| compound | symmetry | case | functional | remark | result | lab value |
|---|---|---|---|---|---|---|
| AsP | C2 | nanosheet, number of layers: 1 | HSEsol | - | computed band gap 1.3 eV | bulk AsP (alloy, Cmce): band gap = 0.23 eV (FTIR absorption) |
| ordered Ge₀.₁₂₅Si₀.₈₇₅ | P4̄3m | phosphorus replacing germanium (PGe), sublattice concentration 1/8 | PBE | - | computed widest gap near the Fermi level 0.345 eV; computed gap between filled and empty levels 0.000 eV | - |
| CIY | - | lutetium replacing yttrium (LuY) in a sheet, sublattice concentration 1/8 | PBE | - | substitution energy 0.4 eV | - |
| WMo₂ intermetallic | P3̄m1 | (112̄0) surface plane, 9.0 Å thick film | PBE | doubtful | density of states within about 0.2 eV of the Fermi level 0.849 states/eV per atom | - |
| CSZr₂ MAX phase | - | neutral carbon vacancy (VC), 32-atom simulation cell, with respect to the elemental phases | PBEsol | - | defect formation energy 3.1 eV | - |
| CsK₃S₅Se | Cm | - | HSE06 | doubtful: it includes the strain energy of another functional's geometry | energy of mixing from CsK3Se6 and CsK3S6 in the Cm structure 3.707 meV/atom | - |
| molybdenum cobalt sulfide (Mo₂CoS₄) | C2/m | (100) surface plane, 5.6 Å thick film | PBE | - | density of states within about 0.2 eV of the Fermi level 0.983 states/eV per atom | - |
| magnesium zinc oxide (Mg₅Zn₂O₇) | C2/m | - | MACE-MPA-0 (machine-learned potential) | - | energy of formation -2.4 eV per atom | - |